Calculated properties

CsYCd3S5 (R3m) / HSE06 / theoretical bandgap energy: 2.67 eV
cesium copper carbide Cs3CuC4 (R-3m, #166) / HSE06 / theoretical bandgap energy: 3.87 eV
tungsten beryllium carbide WBe2C2 (P6_3/mmc, #194) / r²SCAN / theoretical bandgap energy: 0.00 eV
cesium lutetium oxide CsLuO2 (P6_3/mmc, #194) / HSE06 / theoretical bandgap energy: 4.04 eV
inverse spinel MgIn2S4 (Imma, #74) / r²SCAN / theoretical bandgap energy: 1.52 eV
defect chalcopyrite ZnIn2Te4 / HSEsol / theoretical bandgap energy: 1.71 eV [measured: band gap = 1.4 eV (indirect, photoconductivity)]
rubidium platinum selenide RbPt2Se3 (R-3m, #166) / HSE06 / theoretical bandgap energy: 1.68 eV
stannite-type CuMn2InSe4 (I-42m) / HSE06 / theoretical bandgap energy: 1.90 eV
GdScTa2B6 (Pmc21) / r²SCAN / theoretical bandgap energy: 0.00 eV
BaSr3SiI4 (C2/m, #12) / HSE06 / theoretical bandgap energy: 0.76 eV
cesium sodium scandium hydride Cs2NaScH6 (Fm-3m, #225) / HSE06 / theoretical bandgap energy: 4.22 eV
thallium bismuth selenide Tl3BiSe4 (I-43m, #217) / HSE06 / theoretical bandgap energy: 0.00 eV
barium strontium tungsten oxide Ba2SrWO6 (C2/m, #12) / HSE06 / theoretical bandgap energy: 4.32 eV
cesium arsenide Cs3As (Fm-3m, #225) / HSE06 / theoretical bandgap energy: 1.31 eV
rubidium samarium telluride RbSmTe2 (R-3m, #166) / HSE06 (remark: 4f levels left out) / theoretical bandgap energy: 1.91 eV
B2 FeAl, spin polarisation off / r²SCAN / theoretical bandgap energy: 0.00 eV [measured: FeAl (Pm-3m): band gap = 0 eV (metallic, no gap)]
BeB2O4 (R-3) / an optimally tuned hybrid / theoretical bandgap energy: 11.50 eV
LiGaBr3 (P21/m) / HSE06 / theoretical bandgap energy: 4.20 eV
CsLiCrO4 (F-43m) / HSE06 / theoretical bandgap energy: 4.43 eV
radium platinum iodide RaPtI6 (F-43m, #216) / HSE06 / theoretical bandgap energy: 0.82 eV
ZnAl2O4 spinel / GW (G0W0@r2SCAN) / theoretical bandgap energy: 7.21 eV
Rb2Ge3O7 (R-3) / HSE06 / theoretical bandgap energy: 4.57 eV
platinum gallium iodide PtGaI7 (Cm, #8) / r2SCAN+D4 / theoretical bandgap energy: 0.00 eV
potassium vanadium oxide KV3O6 (P-1, #2) / r2SCAN+U / theoretical bandgap energy: 0.49 eV
tungsten fluoride WF3 (Pnma, #62) / r2SCAN+U+rVV10 / theoretical bandgap energy: 3.61 eV
CuSbS2 (Pnma, #62) / HSEsol / theoretical bandgap energy: 1.65 eV [measured: optical gap = 1.5 eV (surface oxidised to antimony oxide, optical measurements)]
calcium magnesium antimonide CaMg2Sb2 (P-3m1, #164) / PBE / theoretical bandgap energy: 0.81 eV
LiAgO2 (Imm2) / HSE06 / theoretical bandgap energy: 2.01 eV
Ba2LaPaO6 (Fm-3m) / HSE06 / theoretical bandgap energy: 4.98 eV
LiAsSe2 (P2_1/c, #14), start: r²SCAN / GW (G0W0@r2SCAN) / theoretical bandgap energy: 1.40 eV [measured: LiAsSe2 (Cc): optical gap = 1.06 eV (at an unstated temperature)]
manganese rhenium oxide MnRe2O8 (C2/m, #12) / HSE06 / theoretical bandgap energy: 3.49 eV
3R-NbS2 (R3m) / r2SCAN+D4 / theoretical bandgap energy: 0.00 eV [measured: NbS2 (2H, P63/mmc): band gap = 0 eV (a metal, no gap)]